Calculated properties

tetragonal Zr4RhAs (I422, no. 97); DFT (r2SCAN); magnetic moment: 0.0 μB/atom
hexagonal PbNbS2 (P-6m2, no. 187); DFT (r2SCAN); logarithmic mean energy of the phonons that couple in r2SCAN: 13.6 meV; product of λ and the phonons' mean square energy in r2SCAN: 168 meV²
Sc2BeZn (Fm-3m); DFT (r2SCAN); resistivity at 300 K: 24 μΩ cm
monoclinic La2O(CN2)2 (C2/c, no. 15); r2SCAN+rVV10; volume: 14 Å³/atom [experiment: volume = 13.86 Å³/atom (diffraction)]
demicheleite-(I) (BiSI); DFT (r2SCAN); electronic permittivity by r2SCAN: 8.66
CaYSe2 (P4/mmm); phonons alone in r2SCAN, at 300 K; mean free path of electrons at 300 K in r2SCAN: 8.2 nm
hexagonal Re2Pt2B (P63/mmc, no. 194); DFT (r2SCAN); formation energy: -0.2 eV/atom
Pd4SiTe (P4/mmm); r2SCAN, for the best-conducting or the mean polarisation; energy of the lowest plasmon for the best-conducting or the mean polarisation: 15.60 eV
rhombohedral Ti7C (R3m, no. 160); DFT-PBEsol; resistivity at 300 K of a square wire 8 nm wide: 62.2 μΩ cm
rhombohedral HfS2 (R-3m, no. 166); r2SCAN+rVV10; volume: 23 Å³/atom
RbCuBr2 (I4/mcm); DD-r2SCANH with spin-orbit coupling; calculated band gap: 5.3 eV
cubic TiH3 (Fm-3m, no. 225); DFT (r2SCAN); volume: 6 Å³/atom